Benchmark for thiospinel CuIr2S4 (Fd-3m)

### Highest zone-center phonon (calculated without LO-TO splitting)
| source | value | notes |
|---|---|---|
| measured | 403 cm⁻¹ | cubic spinel (metallic), single crystal, 300 K, micro-Raman |
| r²SCAN | 406 cm⁻¹ | calculated |

### Volume
| source | value | notes |
|---|---|---|
| measured | 17.05 Å³/atom | 295 K, diffraction |
| SevenNet-0 (machine-learned potential) | 17.54 Å³/atom | calculated |
| r2SCAN+rVV10 | 16.9 Å³/atom | calculated |
| r²SCAN | 17.1 Å³/atom | calculated |
| GGA-PBE | 17.48 Å³/atom | calculated |
| DFT-LDA | 16.47 Å³/atom | calculated |
| PET-OMat-S (machine-learned potential) | 17.44 Å³/atom | calculated |
| PET-OMAD-S (machine-learned potential) | 16.7 Å³/atom | calculated |

### Density
| source | value | notes |
|---|---|---|
| measured | 7.84 g/cm³ | cuproiridisite |
| GGA-PBE | 7.815 g/cm³ | calculated |
| r²SCAN | 8 g/cm³ | calculated |
| r2SCAN+rVV10 | 8.09 g/cm³ | calculated |

### Lattice constant a
| source | value | notes |
|---|---|---|
| measured | 9.868 Å | cubic spinel (Phase I), 300 K, synchrotron powder X-ray diffraction |
| GGA-PBE | 9.931 Å | calculated |